| formula | symmetry | case | theory | remark | result | measured |
|---|---|---|---|---|---|---|
| trigonal NbMoSSe₃ | P3m1 | - | GFN1-xTB (tight binding) | doubtful: it relaxed to a cell whose proportions differ from the given one's by over 8% | density of electronic states g(E) within roughly 0.4 eV on either side of the Fermi level 0.582 states/eV per atom | - |
| monoclinic Ta₃Nb₂ | C2/m | substitutional Pb impurity at the Ta site (Pb_Ta) (site 2 of 2), substituted fraction x = 1/15 | GGA-PBEsol | - | density of electronic states g(E) within roughly 0.4 eV on either side of the Fermi level 1.049 states/eV per atom | - |
| rhombohedral SnGe | R3m | - | GGA-PBEsol | - | density of electronic states g(E) within roughly 0.4 eV on either side of the Fermi level 0.168 states/eV per atom | - |
| orthorhombic TiVO₄ | Cmmm | - | DFT-LDA | - | density of electronic states g(E) within roughly 0.4 eV on either side of the Fermi level 0.456 states/eV per atom; degree of spin polarisation around EF 69.38 %; maximum local spin moment 0.673 μB | - |
| monoclinic IrRh₂Al₃ | C2/m | substitutional Cd impurity at the Al site (Cd_Al) (next to 2 Ir and 6 Rh), substituted fraction x = 1/12 | DFT-LDA | doubtful | density of electronic states g(E) within roughly 0.4 eV on either side of the Fermi level 0.234 states/eV per atom | - |
| monoclinic Hf₅C₂N₃ | C2/m | - | GGA-PBEsol | - | density of electronic states g(E) within roughly 0.4 eV on either side of the Fermi level 0.222 states/eV per atom | - |
| hexagonal ZrCl₃ | P6₃/mcm | substitutional Hf impurity at the Zr site (Hf_Zr), doped with 25% hafnium | r2SCAN+D3(BJ) | - | density of electronic states g(E) within roughly 0.4 eV on either side of the Fermi level 0.250 states/eV per atom | - |
| hexagonal MnNiP | P-62m | neutral Mn vacancy (V_Mn), 27-site supercell | r²SCAN | - | density of electronic states g(E) within roughly 0.4 eV on either side of the Fermi level 0.490 states/eV per atom; degree of spin polarisation around EF -3.32 %; net μ_spin per cell 24.96 μB; maximum local spin moment 3.287 μB | - |
| orthorhombic Zr₄CN₃ | Pmmm | neutral N interstitial (Nᵢ), 32-site supercell | DFT-LDA | - | density of electronic states g(E) within roughly 0.4 eV on either side of the Fermi level 0.279 states/eV per atom | - |
| hexagonal LiZn₃ | P6₃/mmc | - | GGA-PBEsol | doubtful | density of electronic states g(E) within roughly 0.4 eV on either side of the Fermi level 0.220 states/eV per atom | - |
| orthorhombic TaNbAl₆ | Cmmm | -0.75% (010) epitaxial strain, {001} in tetragonal indexing | r2SCAN+SOC | - | density of electronic states g(E) within roughly 0.4 eV on either side of the Fermi level 0.137 states/eV per atom | - |
| orthorhombic NbTaSi₂ | Pmm2 | - | r²SCAN | - | density of electronic states g(E) within roughly 0.4 eV on either side of the Fermi level 0.362 states/eV per atom | - |
| orthorhombic In₃AlSb₃As | Pmmm | substitutional Cd impurity at the In site (Cd_In) (site 2 of 2), doped with 16.7% cadmium | revPBE+D3(BJ) | - | density of electronic states g(E) within roughly 0.4 eV on either side of the Fermi level 0.479 states/eV per atom | - |
| monoclinic Ta₂W₄CN₅ | Cm | substitutional O impurity at the N site (O_N) (site 2 of 5), doped with 20% oxygen | BLYP | - | density of electronic states g(E) within roughly 0.4 eV on either side of the Fermi level 0.334 states/eV per atom | - |
| trigonal NbMo₂CN₂ | P3m1 | neutral N interstitial (Nᵢ), 24-site supercell | GGA-PBE | - | density of electronic states g(E) within roughly 0.4 eV on either side of the Fermi level 0.318 states/eV per atom | - |
| hexagonal InAu₂Bi | P-6m2 | substitutional Ag impurity at the In site (Ag_In), doped with 12.5% silver | r²SCAN | - | density of electronic states g(E) within roughly 0.4 eV on either side of the Fermi level 0.302 states/eV per atom | - |
| orthorhombic WMoGe₂Si₂ | Amm2 | neutral W-on-Mo antisite (W_Mo), 36-site supercell | r2SCAN+SOC | - | density of electronic states g(E) within roughly 0.4 eV on either side of the Fermi level 0.150 states/eV per atom | - |
| triclinic TaNb₅C₂N₄ | P1 | neutral N vacancy (V_N) (site 3 of 4), 24-site supercell | SCAN | - | density of electronic states g(E) within roughly 0.4 eV on either side of the Fermi level 0.332 states/eV per atom | - |
| Hf3InN4 | Pm-3m | Sc substituting for Hf, 1 in 24 | GGA-PBE | doubtful | density of electronic states g(E) within roughly 0.4 eV on either side of the Fermi level 0.328 states/eV per atom | - |
| cubic ThFe₂ | Fd-3m | substitutional Hf impurity at the Th site (Hf_Th), doped with 25% hafnium | DFT-LDA | - | density of electronic states g(E) within roughly 0.4 eV on either side of the Fermi level 1.357 states/eV per atom; degree of spin polarisation around EF -44.12 %; net μ_spin per cell 12.21 μB; maximum local spin moment 1.753 μB | - |
| tetragonal WTaGeSi₃ | P4mm | - | GGA-PBEsol | - | density of electronic states g(E) within roughly 0.4 eV on either side of the Fermi level 0.237 states/eV per atom | - |
| hexagonal CaMg₂ | P6₃/mmc | neutral Mg-on-Ca antisite (Mg_Ca), 36-site supercell | r2SCAN+D4 | - | density of electronic states g(E) within roughly 0.4 eV on either side of the Fermi level 0.586 states/eV per atom | - |
| 312 MAX phase Ti₃C₂Ge | - | substitutional Sn impurity at the Ge site (Sn_Ge), doped with 16.7% tin | GGA-PBE | - | density of electronic states g(E) within roughly 0.4 eV on either side of the Fermi level 0.306 states/eV per atom | - |
| trigonal WMo₃N₄ | P-3m1 | - | GGA-PBE | - | density of electronic states g(E) within roughly 0.4 eV on either side of the Fermi level 0.382 states/eV per atom | - |
| trigonal HfNb₂CN₂ | P-3m1 | - | GGA-PBEsol | - | density of electronic states g(E) within roughly 0.4 eV on either side of the Fermi level 0.359 states/eV per atom | - |
| rhombohedral SnCdSeTe | R3m | neutral Sn vacancy (V_Sn), 28-site supercell | GGA-PBEsol | - | density of electronic states g(E) within roughly 0.4 eV on either side of the Fermi level 0.263 states/eV per atom | - |
| cubic ReO₃ | - | substitutional Ta impurity at the Re site (Ta_Re), substituted fraction x = 1/8 | RPBE | doubtful: the k-mesh, or the interpolation on it, may be too coarse | density of electronic states g(E) within roughly 0.4 eV on either side of the Fermi level 0.237 states/eV per atom | - |
| A15 Nb₃Al | - | neutral Nb-on-Al antisite (Nb_Al), 32-site supercell | SCAN | - | density of electronic states g(E) within roughly 0.4 eV on either side of the Fermi level 1.082 states/eV per atom | - |
| cubic FeNi₃ | Fm-3m | - | GGA-PBEsol | - | density of electronic states g(E) within roughly 0.4 eV on either side of the Fermi level 1.209 states/eV per atom; degree of spin polarisation around EF -51.08 %; maximum local spin moment 2.776 μB | FeNi3 (Pm-3m): ordered moment 2.97 μB (for Fe, neutron diffraction) |
| trigonal Hf₃CN₂ | P-3m1 | substitutional B impurity at the N site (B_N), doped with 25% boron | GGA-PBEsol | - | density of electronic states g(E) within roughly 0.4 eV on either side of the Fermi level 0.276 states/eV per atom | - |
| tetragonal Fe₅Co₂Pd₃ | P4/mmm | - | GGA-PBE | - | density of electronic states g(E) within roughly 0.4 eV on either side of the Fermi level 0.840 states/eV per atom; degree of spin polarisation around EF -61.93 %; maximum local spin moment 3.046 μB | - |
| hexagonal W₂MoC₃ | P-6m2 | substitutional P impurity at the C site (P_C) (next to 3 Mo and 3 W), doped with 8.33% phosphorus | GGA-PBE | - | density of electronic states g(E) within roughly 0.4 eV on either side of the Fermi level 0.178 states/eV per atom | - |